{"compound": "lanthanum oxide iodide (LaOI)", "space_group": "P4/nmm, #129", "system": "neutral H interstitial (H_i), periodic cell with 24 atoms", "observed": "undoped LaOI (P4/nmm): band gap 4.82 eV (powder, diffuse reflectance)", "method": "r²SCAN+D4", "calculated largest eigenvalue gap in the neighborhood of the Fermi level [eV]": 3.633, "calculated ε(lowest unoccupied) − ε(highest occupied) [eV]": 0.000}
{"compound": "baddeleyite (zirconium(IV) oxide)", "system": "Nb at the Zr position (Nb_Zr), 25% Nb substitution", "observed": "undoped ZrO2 (P21/c): band gap 5.5 eV", "method": "PBE0", "calculated largest eigenvalue gap in the neighborhood of the Fermi level [eV]": 2.943, "calculated ε(lowest unoccupied) − ε(highest occupied) [eV]": 2.348, "total spin moment ms of the cell [μ_B]": 1, "maximum local spin moment [μ_B]": 0.824}
{"compound": "ordered WS1.75Se0.25", "space_group": "P3m1, #156", "method": "PBE+D3(BJ)", "calculated largest eigenvalue gap in the neighborhood of the Fermi level [eV]": 0.744, "calculated ε(lowest unoccupied) − ε(highest occupied) [eV]": 0.744}
{"compound": "WMoS2Te2", "space_group": "P3m1", "system": "neutral Mo-on-Te antisite (next to 3 Mo), 24-atom cell", "method": "HSE06@PBE", "calculated largest eigenvalue gap in the neighborhood of the Fermi level [eV]": 0.474, "calculated ε(lowest unoccupied) − ε(highest occupied) [eV]": 0.474, "total spin moment ms of the cell [μ_B]": 2, "maximum local spin moment [μ_B]": 1.222}